DFT results

Cs₂MnS₂ (#72) / WC / highest spin moment of any atom: 4.281 Bohr magnetons
Bi₄MnGa₇O₁₈ (#3) / PBE+U / highest spin moment of any atom: 3.850 Bohr magnetons
manganese phosphorus trisulfide, freestanding sheet, lattice fixed to that of MnPSe₃ / optB86b-vdW / highest spin moment of any atom: 4.296 Bohr magnetons
Ba₂Sc₂NiO₆ (#107) / r2SCAN meta-GGA / highest spin moment of any atom: 1.650 Bohr magnetons
Mn2VCr3O8 (C2/m) / r2SCAN meta-GGA / highest spin moment of any atom: 4.440 Bohr magnetons
MnAl₂O₄F (#145) / PBE+U / highest spin moment of any atom: 3.940 Bohr magnetons
nickel tantalate (#2), -1% biaxial strain parallel to (001) / DFT (PBEsol) / highest spin moment of any atom: 1.508 Bohr magnetons / elastic strain energy: 1.340 meV atom⁻¹ / mean biaxial stress (tension positive): -1.806 GPa; vs experimental value: unstrained NiTa2O6 (P42/mnm): ordered moment 1.6 μB (for Ni, 1.5 K, neutron powder diffraction)
nickel tungstate (#13), ferromagnetic order / DFT (PBE) / highest spin moment of any atom: 1.544 Bohr magnetons; vs experimental value: NiWO4 (P2/c): ordered moment 2.25 μB (single crystal, for Ni, single-crystal neutron diffraction)
Mn₄InGaO₇ (#194) / r2SCAN meta-GGA / highest spin moment of any atom: 4.460 Bohr magnetons
La4310 (#139) / DFT (PBE) (remark: doubtful) / highest spin moment of any atom: 0.003 Bohr magnetons
MnVAs2Br2 (Pm) / DFT-LDA / highest spin moment of any atom: 1.463 Bohr magnetons
SrCaRu2O6 (P4/mmm), at 8 GPa / HSE06 hybrid DFT (remark: doubtful) / highest spin moment of any atom: 1.092 Bohr magnetons
MnFe2NiO6 (P-1) / PBE+U / highest spin moment of any atom: 4.240 Bohr magnetons
CeRuPO (#129), under 20 GPa pressure / r2SCAN+rVV10 / highest spin moment of any atom: 0.510 Bohr magnetons
La4TiCr2O12 (R-3) / r2SCAN meta-GGA / highest spin moment of any atom: 1.970 Bohr magnetons
calcite-type manganese carbonate / DFT (PBE) / highest spin moment of any atom: 4.453 Bohr magnetons; vs experimental value: ordered moment 5 μB (calcite, for Mn)